| formula | space group | expt. | functional | MLIP atomic volume at 300 K with phonon contributions [Å³/atom] |
|---|---|---|---|---|
| Cs2SrMnF6 | #225 | - | a learned potential, at 300 K with vibrations, on a structure that the potential relaxed and DFT didn't | 18.56 |
| PON | #217 | - | a learned potential, at 300 K with vibrations, on a structure that the potential relaxed and DFT didn't | 18.13 |
| Re4Al3 | #139 | - | a learned potential, at 300 K with vibrations, on a structure that the potential relaxed and DFT didn't | 14.18 |
| Hf2TiTaAl3 | P6mm | - | a learned potential, at 300 K with vibrations, on a structure that the potential relaxed and DFT didn't | 17.77 |
| MgNi2Sb | Fm-3m | volume 13.84 Å³/atom (diffraction) | a learned potential, at 300 K with vibrations, on a structure that the potential relaxed and DFT didn't | 14.48 |
| LiErPdSn | F-43m | - | a learned potential, at 300 K with vibrations, on a structure that the potential relaxed and DFT didn't | 18.45 |
| Be3SiO5 | P21 | - | a learned potential, at 300 K with vibrations, on a structure that the potential relaxed and DFT didn't | 8.26 |
| SrIr2O4 | #62 | - | a learned potential, at 300 K with vibrations, on a structure that the potential relaxed and DFT didn't | 11.67 |
| Th2S3-type Ti2O3 | - | Ti2O3 (R-3c): volume 10.53 Å³/atom (diffraction) | a learned potential, at 300 K with vibrations, on a structure that the potential relaxed and DFT didn't | 9.01 |
| CuNi4O5 | #2 | - | a learned potential, at 300 K with vibrations, on a structure that the potential relaxed and DFT didn't | 9.20 |
| SrCu4Zn2 | #62 | - | a learned potential, at 300 K with vibrations, on a structure that the potential relaxed and DFT didn't | 16.29 |
| Sc2SnS5 | #12 | - | a learned potential, at 300 K with vibrations, on a structure that the potential relaxed and DFT didn't | 22.42 |
| CeReCo | #74 | - | a learned potential, at 300 K with vibrations, on a structure that the potential relaxed and DFT didn't | 17.25 |
| Ti3Fe2Ga | #227 | - | a learned potential, at 300 K with vibrations, on a structure that the potential relaxed and DFT didn't | 14.43 |
| Ti7Co6B8 | P6/m | - | a learned potential, at 300 K with vibrations, on a structure that the potential relaxed and DFT didn't | 10.07 |
| Ti4Fe3Ga | #229 | - | a learned potential, at 300 K with vibrations, on a structure that the potential relaxed and DFT didn't | 13.86 |